Simulation summary

With GFN1-xTB (tight binding), we obtain for Ga2PAs (space group R3m) (R3m order with 25% unlike pairs) a cell volume per atom of 23.3 A^3/atom.
When InGaO3 (P63/mmc) is measured, the volume is 11.42 Å³/atom (diffraction). With DFT (LDA), we obtain for InGaO3 (space group P63/mmc) a cell volume per atom of 11.2 A^3/atom.
When unstrained NiSe (P63/mmc) is measured, the volume is 15.55 Å³/atom (diffraction). With vdW-DF-cx, we obtain for hexagonal NiSe (space group P63/mmc) (+1% biaxial strain in the (11-20) plane) a cell volume per atom of 15.5 A^3/atom.
Measurements on MnPd3 (I4/mmm) find a volume of 14.83 Å³/atom (diffraction). With WC, we obtain for L12 MnPd3 (space group Pm-3m) a cell volume per atom of 14.5 A^3/atom.
When Ti (P63/mmc) is measured, the volume is 17.64 Å³/atom (diffraction). Calculations on fcc titanium with DFT (r2SCAN) yield a cell volume per atom of 17.4 A^3/atom.
With PET-OMat-S (machine-learned potential), we obtain for PdAuSn8 (space group C222) a cell volume per atom of 25.7 A^3/atom.
Calculations on NaCd2 (space group Fd-3m) with vdW-DF-cx yield a cell volume per atom of 23.2 A^3/atom.
Calculations on In4PAs2Sb (space group Cm) with DFT-PBE yield a cell volume per atom of 30.7 A^3/atom.
Calculations on Ni4AgPdSn2 (space group R3m) with PET-OMat-S (machine-learned potential) yield a cell volume per atom of 14.7 A^3/atom.
Calculations on BaSrPb2O6 (space group Imm2) with DFT-PBEsol yield a cell volume per atom of 15.3 A^3/atom.
With EAM (force field), we obtain for NiAgCu4Al2 (space group R3m) (+0.8% uniaxial strain along [11-20]) a cell volume per atom of 13.8 A^3/atom.
In the lab, unstrained ZrO2 (P21/c) shows a volume of 11.70 Å³/atom (diffraction). With MACE-MPA-0 (machine-learned potential), we obtain for baddeleyite (zirconium(IV) oxide) (-0.8% biaxial strain in the (010) plane) a cell volume per atom of 12.2 A^3/atom.
Calculations on Ag2H2PCl (space group Pm) (+0.5% biaxial strain in the (100) plane) with PBE+D3(BJ) yield a cell volume per atom of 17.5 A^3/atom.
Experimentally, unstrained Bi3Se4 (R-3m) has a volume of 29.67 Å³/atom (diffraction). With DFT (LDA), we obtain for Bi3Se4 (space group R-3m) (+0.8% uniaxial strain along [1-100]) a cell volume per atom of 27.4 A^3/atom.
With EAM (force field), we obtain for TiTaWCo9 (space group P3m1) (-1.2% uniaxial strain along [0001]) a cell volume per atom of 12.4 A^3/atom.
Calculations on ZrSSe (space group P3m1) with PBE+D3(BJ) yield a cell volume per atom of 23.1 A^3/atom.
Calculations on SrInVO4 (space group I4mm) (at 7.5 GPa) with DFT-PBEsol (remark: doubtful) yield a cell volume per atom of 12.1 A^3/atom.
With GFN1-xTB (tight binding), we obtain for NbW3S8 (space group Pmm2) a cell volume per atom of 16.9 A^3/atom.
Calculations on Y5Si3C (space group P63/mcm) (+3.6% uniaxial strain along [1-100]) with DFT-PBE yield a cell volume per atom of 22.5 A^3/atom.
With DFT-PBE, we obtain for B2 CaCd (space group Pm-3m) a cell volume per atom of 28.2 A^3/atom.
When ZnSe (P63mc) is measured, the volume is 22.39 Å³/atom (diffraction). Calculations on wurtzite zinc monoselenide with PET-MAD-S 1.6 (machine-learned potential) yield a cell volume per atom of 22.8 A^3/atom.
With DFT-PBEsol, we obtain for Ga2AlSb3 (space group P3m1) a cell volume per atom of 28.7 A^3/atom.
Calculations on Fe2PtNi9 (space group Cmmm) (+1.6% uniaxial strain along [100]) with PET-OMat-S (machine-learned potential) yield a cell volume per atom of 11.5 A^3/atom.
Experimentally, SiC (F-43m) has a volume of 10.35 Å³/atom (diffraction). Calculations on 3C-carborundum with DFT (LDA) yield a cell volume per atom of 10.1 A^3/atom.
With DFT-PBE, we obtain for Ti6GaSb (space group P-6m2) (at 2.5 GPa) a cell volume per atom of 16.8 A^3/atom.
Calculations on LuFe6GaGe5 (space group P-6m2) with DFT-PBE yield a cell volume per atom of 13.8 A^3/atom.
When GaAs (F-43m) is measured, the volume is 22.59 Å³/atom (diffraction). Calculations on rocksalt gallium monoarsenide with PBE+D4 yield a cell volume per atom of 18.7 A^3/atom.
Experiment gives Fe2PO5 (I41/amd) a volume of 11.08 Å³/atom (293 K, diffraction). With SevenNet-l3i5 (machine-learned potential), we obtain for beta-Fe2PO5 (space group I41/amd) a cell volume per atom of 11.6 A^3/atom.
Calculations on Mo3ReS8 (space group P-6m2) (at 3 GPa) with r2SCAN+D3(BJ)-ATM yield a cell volume per atom of 17.1 A^3/atom.
With SevenNet-l3i5 (machine-learned potential), we obtain for ZnCdO2 (space group P4/mmm) a cell volume per atom of 12.2 A^3/atom.
With DFT-PBEsol, we obtain for CrRbO2 (space group R-3m) (at 10 GPa) a cell volume per atom of 13.2 A^3/atom.
Calculations on Ca3Ga (space group Fm-3m) (at 2 GPa) with DFT (LDA) yield a cell volume per atom of 26.5 A^3/atom.